monoclinic W4Se5STe2 in Cm; r²SCAN+rVV10; cell volume per atom 21.7 Å^3/atom
rhombohedral Mo3Nb3Pt2 in R32; r2SCAN meta-GGA; cell volume per atom 16.4 Å^3/atom
tetragonal MoRhPt in I4mm; PET-OMAD-S (machine-learned potential); cell volume per atom 14.5 Å^3/atom
rhombohedral Co2PdSn4 in R-3m, +1.5% biaxial strain in the (0001) plane; DFT (PBEsol); cell volume per atom 18.8 Å^3/atom
rhombohedral RuCuBi2O6 in R3, at 6 GPa; PET-OMat-S (machine-learned potential) (remark: not the ground state); cell volume per atom 12.3 Å^3/atom
orthorhombic Lu3SeP2 in Immm; PET-OMat-S (machine-learned potential); cell volume per atom 21.6 Å^3/atom
B1 magnesium oxide, +1.5% uniaxial strain along [111]; PET-OMat-S (machine-learned potential); cell volume per atom 9.7 Å^3/atom [measured: unstrained MgO (Fm-3m): volume 9.44 Å³/atom (diffraction)]
In3GaPAs3 in R3m; DFT (PBEsol); cell volume per atom 26.2 Å^3/atom
In3AlAs2P2 in Pmm2; HSE06 hybrid DFT; cell volume per atom 25.6 Å^3/atom
orthorhombic Al2PSb in Pmc2_1, -0.5% biaxial strain in the (001) plane; DFT (PBEsol); cell volume per atom 24.3 Å^3/atom
CuCrSe2 in R3m; r2SCAN meta-GGA; cell volume per atom 19.1 Å^3/atom [measured: volume 18.89 Å³/atom (diffraction)]
rhombohedral Ti2AlC in R3m; r2SCAN meta-GGA; cell volume per atom 13.9 Å^3/atom
Li2Ba2SbAs in P-6m2; r2SCAN meta-GGA; cell volume per atom 29.7 Å^3/atom
tetragonal HfZrTaCu in I4/mmm; HSE06 hybrid DFT; cell volume per atom 19.0 Å^3/atom
WZnAl2 in I-4m2, at 5 GPa; rMS-RPBEl; cell volume per atom 14.2 Å^3/atom
Mg6ZnAl in Pm-3; N12-SX; cell volume per atom 20.4 Å^3/atom
Mg4ZnS3Se2 in R3m, -0.5% biaxial strain in the (0001) plane; r2SCAN meta-GGA; cell volume per atom 23.3 Å^3/atom
orthorhombic Sc2HfN2 in Immm; r²SCAN+rVV10; cell volume per atom 13.8 Å^3/atom
tetragonal VIrRh2 in P4/mmm; SG4; cell volume per atom 13.4 Å^3/atom
rhombohedral BaLa2Pt in R3m; r2SCAN meta-GGA; cell volume per atom 41.5 Å^3/atom
HfVSn in I4/mmm; r²SCAN+SOC; cell volume per atom 19.1 Å^3/atom
tetragonal Cd5S2Se2Te in I-4m2; r2SCAN meta-GGA; cell volume per atom 28.6 Å^3/atom
orthorhombic lead(IV) sulfide in Pbcn; DFT-LDA; cell volume per atom 25.4 Å^3/atom
tetragonal Ti2Ag in I4/mmm; BEEF-vdW; cell volume per atom 17.5 Å^3/atom
orthorhombic CdHg3S3Te in Pmn2_1; DFT (PBEsol); cell volume per atom 27.3 Å^3/atom
tetragonal PtPdNi2Si2 in P4mm; DFT-LDA; cell volume per atom 12.2 Å^3/atom
monoclinic Cu2CdSnSe3Te in Cm, -1.5% biaxial strain in the (010) plane; optB88-vdW; cell volume per atom 26.3 Å^3/atom
tetragonal Mo4WRu3 in I4/mmm; SevenNet-l3i5 (machine-learned potential); cell volume per atom 15.4 Å^3/atom
cubic Sr3CaO4 in Pm-3m, +0.5% uniaxial strain along [001]; DFT (PBEsol); cell volume per atom 16.2 Å^3/atom
ZnHg4SSe4 in Imm2; Stillinger-Weber (force field); cell volume per atom 26.4 Å^3/atom
β-cristobalite SiO2 in I-42d, +1% uniaxial strain along [110]; non-SCC DFTB (tight binding); cell volume per atom 14.2 Å^3/atom [measured: unstrained SiO2 (P3221): volume 12.55 Å³/atom (diffraction)]
L21 TiCu2Al, +1.5% uniaxial strain along [110]; DFT-LDA; cell volume per atom 12.9 Å^3/atom [measured: unstrained TiCu2Al (Fm-3m): volume 13.66 Å³/atom (diffraction)]